First-principles data

Within HLE17, La2LiAuIn4 [Amm2] is found to have a theoretical band gap of 0.00 eV.
Measurements on AgGaTe2 (I-42d) find a volume of 29.51 Å³/atom (diffraction). Within r2SCAN, AgGaTe2 [Amm2] is found to have an atomic volume of 31.2 Å^3/atom.
Co3Cu [P-6m2] (-1.6% biaxial strain in the (0001) plane) was studied in rSCAN, where its net magnetic moment μ equals 1.29 μ_B/atom.
Hg2Be2S3Te [Cm] was studied in PBEsol, where its energy at which optical absorption first reaches 10 per micrometre equals 2.244 eV, its reflectance at 589 nm equals 29.37 %, its real part of the complex refractive index at 589 nm equals 3.315, its extinction coefficient at 589 nm equals 0.391, its real part of the complex refractive index at 193 nm equals 2.065 and its extinction coefficient at 193 nm equals 2.265.